With GGA-PBEsol, we obtain for ZrFe2Si2 [I4/mmm] a cell volume per atom of 13.4 Å³ per atom.
Calculations on half-Heusler NiTiGe (P = 3 GPa) with DFT-LDA yield a cell volume per atom of 13.9 Å³ per atom.
With DFT-LDA, we obtain for B2NP [Cm] (-0.75% uniaxial strain along [010]) a cell volume per atom of 9.5 Å³ per atom.
When AlN (P63mc) at ambient pressure is measured, the volume is 10.43 Å³/atom (diffraction). Calculations on wurtzite AlN (P = 3 GPa) with MACE-MPA-0+D3(BJ) (machine-learned potential) yield a cell volume per atom of 10.2 Å³ per atom.
Experimentally, unstrained ZnSe (F-43m) has a volume of 22.55 Å³/atom (diffraction). With WC, we obtain for zinc-blende ZnSe [F-43m] (+3% biaxial strain in the (110) plane) a cell volume per atom of 23.2 Å³ per atom.
As measured, unstrained CsF (Fm-3m) has a volume of 27.11 Å³/atom (diffraction). With PET-OMAD-S (machine-learned potential), we obtain for rocksalt CsF [Fm-3m] (under biaxial strain of -3% in the (001) plane) a cell volume per atom of 25.2 Å³ per atom.
Measurements on TiC (Fm-3m) find a volume of 10.13 Å³/atom (diffraction). Calculations on rocksalt TiC [Fm-3m] with GGA-PBEsol yield a cell volume per atom of 9.9 Å³ per atom.
With rVV10, we obtain for Zn2SrAs2 [P-3m1] a cell volume per atom of 23.3 Å³ per atom.
Calculations on B2 AlCo with GGA-PBE yield a cell volume per atom of 11.6 Å³ per atom.
Calculations on Ti2HfCN2 [P-3m1] with GGA-PBE yield a cell volume per atom of 10.6 Å³ per atom.
With DFT-LDA, we obtain for half-Heusler MgPdSb [F-43m] a cell volume per atom of 19.9 Å³ per atom.
With GGA-PBEsol, we obtain for Ni2LuYSb2 [P-4m2] a cell volume per atom of 20.1 Å³ per atom.